Within PBE+D3(BJ), zinc-blende InSb in F-43m (-2% uniaxial strain along [001]) is found to have a cell volume per atom of 34.9 Å³/atom. In experiments on unstrained InSb (F-43m), the volume is 33.98 Å³/atom (diffraction). Within r2SCAN, monoclinic In₂GeSiO₇ in Cm (uniaxial [100] strain of +1.5%) is found to have a theoretical Eg of 3.12 eV. Within PBE, tetragonal ScTiLa₂O₆ in P4/mmm is found to have a formation energy per atom of -3.26 eV per atom. Within MACE-MPA-0+D3(BJ) (machine-learned potential), Al2SiO5 in Pnnm (+4.5% uniaxial strain along [001]) is found to have an energy relative to the unstrained structure of 17.19 meV/atom and a uniaxial stress (tension positive) of 11.13 GPa. Within PBEsol, hexagonal AlTi₃C₂ in P6₃/mmc (ε_biax = +0.75% in the (0001) plane) is found to have a strain component in the direction normal to (0001) of -0.356 %. Within HSE06, trigonal ordered InP₀.₅As₀.₅ in P3m1 (ordered P3m1 structure with 33% unlike-atom pairs) (remark: doubtful: it includes the strain energy of another functional's geometry) is found to have an energy relative to the P3m1 ordering with 17% unlike pairs of 0.127 meV/atom. Within PBEsol, a 2D sheet of GeSc₂Te₄ is found to have a theoretical Eg of 0.00 eV. KCdSb in P4/nmm (+1.5% uniaxial strain along [110]) was studied in SevenNet-0+D3(BJ) (machine-learned potential), where its cell volume per atom equals 31.4 Å³/atom. Within MACE-MPA-0 (machine-learned potential), orthorhombic WO₃ in Cmcm (uniaxial [100] strain of -3%) is found to have a cell volume per atom of 14.3 Å³/atom. As measured, unstrained WO3 (P21/c) has a volume of 13.24 Å³/atom (diffraction). Within PBE, monoclinic AlAgSSe in Cc is found to have a cell volume per atom of 23.4 Å³/atom. cubic PbLi₂ in Fd3̄m was studied in PET-OMat-S (machine-learned potential), where its bulk elastic modulus equals 26 GPa. Within PBE, cubic GaZn₂Ni₂₀B₆ in Fm3̄m is found to have a largest local spin magnetic moment μ_spin of 0.000 Bohr magnetons. Within PBE, cubic Sn₅C₃ in P4̄3m is found to have a density of states N(E) averaged over approximately EF ± 0.2 eV of 0.225 states/eV per atom. Within PBEsol, Mn2AlNbS6 in R3 (on the lattice of Cd2AlNbS6) is found to have a largest local spin magnetic moment μ_spin of 4.232 Bohr magnetons. Within MACE-MPA-0 (machine-learned potential), CaCuOSe in Cmcm (remark: doubtful: it relaxed to a cell whose proportions differ from the given one's by over 8%) is found to have a cell volume per atom of 16.7 Å³/atom. Within PBE, Ta2NbN3 in P-6 (-2.4% biaxial strain in the (0001) plane) is found to have an energy relative to the unstrained structure of 27.57 meV/atom and a mean in-plane stress (negative in compression) of -16.40 GPa.